{"formula": "PbSi3C2Ge2", "sg": "P3m1", "xc": "GFN1-xTB (tight binding)", "volume [Å³/atom]": 17}
{"formula": "W₂Se₃S", "case": "atomically thin sheet", "xc": "GGA-PBE", "lowest optical phonon at the zone centre (negative if imaginary) [cm⁻¹]": 97.59}
{"formula": "orthorhombic potassium tetrafluoroferrate(III)", "sg": "Cmcm", "xc": "PBE+U", "magnetic moment [μB/atom]": 0.0}
{"formula": "tetragonal SrRuO₂S", "sg": "P4/mmm", "xc": "GGA-PBEsol", "calculated band gap [eV]": 0.0}
{"formula": "rhombohedral Al₂TeSe", "sg": "R3m", "xc": "PBE+D3(BJ)", "remark": "without LO-TO splitting", "highest zone-center phonon [cm-1]": 446}
{"formula": "orthorhombic MoAg", "sg": "Cmmm", "case": "+2.4% uniaxial strain along [100]", "xc": "MACE-MPA-0 (machine-learned potential)", "energy relative to the unstrained cell [meV/atom]": 0.765, "uniaxial stress, positive in tension [GPa]": 0.576}
{"formula": "orthorhombic MnFePtNi", "sg": "Pmm2", "xc": "GGA-PBEsol", "magnetic moment [μB/atom]": 0.0}
{"formula": "hexagonal Ti₃C₂Si", "sg": "P6₃/mmc", "xc": "GGA-PBEsol", "formation energy [eV/atom]": -0.9}
{"formula": "rhombohedral MgZnSiGeO₆", "sg": "R3", "case": "+1.5% biaxial strain in the (0001) plane", "xc": "GGA-PBE", "remark": "doubtful", "hole mass (harmonic mean over directions) [m_e]": 3.291}
{"formula": "trigonal CdZnTe₂", "sg": "P3m1", "case": "at 6 GPa", "xc": "HSE06@PBE", "calculated smallest direct gap [eV]": 1.929}
{"formula": "hexagonal tungsten mononitride", "sg": "P6₃mc", "xc": "rev-vdW-DF2", "calculated band gap [eV]": 0.0}
{"formula": "tetragonal PbSnSeTe", "sg": "P4/mmm", "case": "+2% uniaxial strain along [110], other dimensions held", "xc": "GGA-PBEsol", "energy relative to the unstrained cell [meV/atom]": 4.545, "uniaxial stress, positive in tension [GPa]": 2.347}
{"formula": "marcasite chromium diantimonide", "experimental value": "volume = 22.59 Å³/atom (diffraction)", "xc": "GGA-PBEsol", "volume [Å³/atom]": 21}
{"formula": "rhombohedral LiCr₈O₁₃", "sg": "R3̄", "xc": "PBE+U", "formation energy [eV/atom]": -2.2}
{"formula": "rhombohedral Ge₇C", "sg": "R3", "xc": "GFN1-xTB (tight binding)", "remark": "without LO-TO splitting", "highest zone-center phonon [cm-1]": 482}
{"formula": "VNbO4", "sg": "Cmmm", "xc": "DFT-LDA", "density of states at the Fermi level [states/eV per atom]": 0.584, "spin polarisation near the Fermi level [%]": 82.31, "largest spin moment on one atom [μB]": 1.165}
{"formula": "monoclinic Co₂Ni₂SiGe", "sg": "Pm", "case": "+0.75% uniaxial strain along [001]", "xc": "SCAN", "density of states within about 0.4 eV of the Fermi level [states/eV per atom]": 0.701}
{"formula": "monoclinic MgPb", "sg": "C2/m", "xc": "PBE+D3", "density of states within about 0.2 eV of the Fermi level [states/eV per atom]": 0.429, "mean Fermi velocity [10⁵ m/s]": 9.379}
{"formula": "tetragonal Sr₂TiIrO₆", "sg": "I4/m", "xc": "GGA-PBEsol", "bulk modulus [GPa]": 192}
{"formula": "Mo2SeTe3", "sg": "P3m1", "case": "-1.5% biaxial strain in the (0001) plane", "xc": "PBE+D3(BJ)", "volume [Å³/atom]": 22}
{"formula": "monoclinic Hf₂ZrTiSi₄", "sg": "Pm", "xc": "GGA-PBEsol", "formation energy [eV/atom]": -0.9}
{"formula": "orthorhombic Pb₂TiSnO₆", "sg": "Pmm2", "xc": "GGA-PBEsol", "calculated band gap [eV]": 2.1}
{"formula": "epsilon-elemental iron", "xc": "PW91", "remark": "doubtful", "density of states within about 0.2 eV of the Fermi level [states/eV per atom]": 1.282, "mean Fermi velocity [10⁵ m/s]": 3.567}
{"formula": "tetragonal MnCoNi₆", "sg": "P4/mmm", "case": "-2% uniaxial strain along [110]", "xc": "GGA-PBEsol", "volume [Å³/atom]": 11}